Simulation summary

Be₂LaH₇ [#4]
functional: r²SCAN
calculated min. direct gap: 4.08 eV

Cd₃LuCsS₅ [#160]
functional: HSE06
calculated min. direct gap: 2.68 eV

BaRa₃Ge₂ [#11]
functional: HSE06
calculated min. direct gap: 0.28 eV

Y₄La₂O₉ [#12]
functional: r²SCAN
calculated min. direct gap: 4.45 eV

CrMnF₆ [#15]
functional: r2SCAN+U
calculated min. direct gap: 0.88 eV

GaBrCl2 [C2/m]
functional: HSE06
calculated min. direct gap: 4.85 eV

BiBa₄O₂Br [#99]
functional: r2SCANh
calculated min. direct gap: 0.48 eV
D_calc: 5.57 g cm⁻³
formation energy ΔE_cp relative to the most competing phases: 57 meV/atom

NaOH (sodium hydroxide) [#99]
functional: HSE06
calculated min. direct gap: 4.98 eV

Pt₂NiK₂S₄ [#69]
functional: HSE06
calculated min. direct gap: 1.96 eV

BiNa₃O₄ [#13]
functional: HSE06
calculated min. direct gap: 2.85 eV
D_calc: 5.45 g cm⁻³
formation energy ΔE_cp relative to the most competing phases: -62 meV/atom
measured: band gap 2.61 eV (monoclinic, powder)

PbBaF₄ [#129]
functional: HSE06+D3
calculated min. direct gap: 5.30 eV
D_calc: 6.75 g cm⁻³
formation energy ΔE_cp relative to the most competing phases: 47 meV/atom

Fe₇O₁₂ [#204]
functional: r²SCAN
calculated min. direct gap: 0.58 eV

PaRbF₆ [#67]
functional: HSE06
calculated min. direct gap: 6.46 eV

Tl₄CsF₅ [#12]
functional: HSE06
calculated min. direct gap: 3.90 eV

ordered CsSn₀.₅Ge₀.₅Br₃ [#225]
functional: HSE06
calculated min. direct gap: 0.78 eV
measured: CsSn0.5Ge0.5Br3 (alloy, Pm-3m): band gap 1.9 eV (diffuse reflectance)

RuCrP₄ [#10]
functional: HSE06
calculated min. direct gap: 1.18 eV

SnMgLu₂O₆ [#146]
functional: r2SCANh
calculated min. direct gap: 5.13 eV
D_calc: 8.00 g cm⁻³

Bi8O9Se3 [Imm2]
functional: GGA-PBEsol
calculated min. direct gap: 0.90 eV

NbLi₂Se₂Br [#166]
functional: HSE06+D3
calculated min. direct gap: 1.70 eV
D_calc: 5.60 g cm⁻³
formation energy ΔE_cp relative to the most competing phases: 27 meV/atom

RbCs₂SbBr₆ [#225]
functional: HSEsol
calculated min. direct gap: 3.51 eV
calculated band-gap energy (incl. SOC): 3.38 eV
D_calc: 3.75 g cm⁻³
formation energy ΔE_cp relative to the most competing phases: 52 meV/atom

Bi₂TlO₄Br [#38]
functional: r2SCANh
calculated min. direct gap: 2.47 eV
D_calc: 8.59 g cm⁻³
formation energy ΔE_cp relative to the most competing phases: 102 meV/atom

NaSbS₂ (sodium antimony disulfide) [#6]
functional: r2SCAN+rVV10
calculated min. direct gap: 0.30 eV
measured: NaSbS2 (alloy, Fm-3m): smallest direct gap 2.0 eV (film, optical absorption)

Rb₂SiF₆ (rubidium fluorosilicate) [#225]
functional: HSE06
calculated min. direct gap: 9.57 eV

KCdCrF5 [Pmmm]
functional: r2SCAN+U
calculated min. direct gap: 2.88 eV